Calculated properties

Calculations on GeSi2C2 (No. 160) (at 1 gigapascals) with rev-vdW-DF2 yield an average DOS within approximately ±0.2 eV of the Fermi level of 0.223 states/eV per atom. Calculations on PdSn4 (No. 68) (uniaxial [001] strain of -1.5%) with r2SCAN yield an average volume per atom of 24.1 Å³/atom. Experiment gives unstrained PdSn4 (Ccce) a volume of 23.55 Å³/atom (diffraction). With PBE, we obtain for ZrSi3O8 (No. 12) a hole effective mass (harmonic mean over directions) of 1.620 m0. Calculations on ordered GaTe0.25Se0.75 (No. 164) (P-3m1-type order, 0% pairs of dissimilar atoms) with PET-OMAD-S+D3(BJ) (machine-learned potential) yield a total energy minus that of the P-3m1 configuration in which 17% of pairs are unlike of -0.034 meV atom⁻¹. With PBEsol, we obtain for CoBi2SnO6 (No. 146) a magnetization M of 0.30 μB/atom. Calculations on Sc5Co4Si6 (No. 71) with PBE yield a cell parameter a of 3.903 Å, a b-axis lattice constant of 9.008 Å and a cell parameter along the c axis of 13.09 Å. Calculations on W3TiS2Se6 (No. 156) with optB88-vdW yield an average DOS within approximately ±0.4 eV of the Fermi level of 0.162 states/eV per atom. With PBEsol, we obtain for TiWTe8 (P422) (-2.4% biaxial strain in the (001) plane) a direction-averaged in-plane stress σip (positive for tension) of -3.233 GPa. Calculations on Sn4Si4C5Ge3 (No. 6) (-2.25% biaxial strain parallel to (100)) with optB86b-vdW yield an average DOS within approximately ±0.4 eV of the Fermi level of 0.151 states/eV per atom. With EAM (force field), we obtain for Pt2Ni3Cu5 (No. 12) (+3% strain along [100], no Poisson relaxation) an E_strain of 8.526 meV atom⁻¹ and an applied uniaxial stress (σ > 0 for tension) of 7.372 GPa. Calculations on a freestanding sheet of CuSnO2 (-1% uniaxial strain along the shortest lattice vector) with r2SCAN (remark: doubtful) yield an E_vac − EF of 5.25 eV. With PBEsol, we obtain for K3TaNb2O9 (No. 99) (uniaxial [110] strain of +3%) a mean transverse strain ε_trans of -0.912 %. With PBE, we obtain for InAuO (Cmme) (-3% biaxial strain in the (100) plane) an average DOS within approximately ±0.2 eV of the Fermi level of 0.089 states/eV per atom. With CHGNet 0.3.0 (machine-learned potential), we obtain for WTi3CN3 (No. 156) (uniaxial [11-20] strain of +1.5%) an E_strain of 1.594 meV atom⁻¹ and an applied uniaxial stress (σ > 0 for tension) of 3.323 GPa. With MACE-MPA-0 (machine-learned potential), we obtain for Zr4CN3 (No. 65) an average volume per atom of 12.4 Å³/atom. With PBE, we obtain for Nb7Ni6 mu phase (+3% biaxial strain parallel to (0001)) a strain perpendicular to the (0001) plane of -2.289 %. With r2SCAN0, we obtain for MnSeO4 (Cmcm) (spins ferromagnetic) a magnetization M of 0.83 μB/atom. With BLYP, we obtain for Cu5AgSn2 (No. 25) a formation energy per atom of 0.14 eV/atom. Calculations on CuAu-ordered Ga0.5Al0.5N (No. 115) with PET-OMat-S (machine-learned potential) yield an average volume per atom of 11.2 Å³/atom. Calculations on InCuNiSn (No. 31) with LDA yield a formation energy per atom of 0.09 eV/atom. With PET-MAD-S 1.6 (machine-learned potential), we obtain for ZrSiC2 (No. 160) (remark: doubtful: the cell is unstable against strain in DFT) a bulk modulus B of 157 GPa. Calculations on ScLuO3 (No. 155) with r2SCAN (remark: doubtful) yield a hole effective mass (harmonic mean over directions) of 1.419 m0. With PBE, we obtain for Na6Cl5I (Cmmm) (+1.5% biaxial strain in the (001) plane, other dimensions held) (remark: doubtful) a hole effective mass (harmonic mean over directions) of 1.317 m0. Calculations on Zn3InAlO6 (No. 160) (uniaxial [0001] strain of +1%) with HSE06+D3(BJ) yield a calculated direct gap Eg,dir of 3.045 eV. Calculations on Ba3ZrTi2O9 (No. 25) (+3.6% biaxial strain parallel to (001)) with r2SCAN yield an average volume per atom of 14.3 Å³/atom. Calculations on ZrSi7C8 (No. 156) with r2SCAN yield a hole effective mass (harmonic mean over directions) of 0.332 m0. Calculations on ordered Si0.5Sn0.5 (No. 216) (uniaxial [111] strain of -1%) with PBE (remark: doubtful: the gap is so narrow that the bands may be inverted) yield a hole effective mass (harmonic mean over directions) of 0.062 m0. Calculations on CoAg (No. 187) (ferromagnetic) with PBEsol yield a magnetization M of 0.86 μB/atom. With MACE-MPA-0 (machine-learned potential), we obtain for CdPbSe2 (No. 115) a lowest zone-center optical phonon frequency (negative if imaginary) of 31.67 cm⁻¹. Calculations on FeNi3B2 (No. 42) with PBEsol (remark: not the ground state) yield a longest B bond length in the first coordination shell of 2.131 Å. With PBEsol, we obtain for AuMnSn (No. 216) a calculated Eg of 0.00 eV. Calculations on CrSe2 (Pa-3) with LDA yield a magnetization M of 0.71 μB/atom.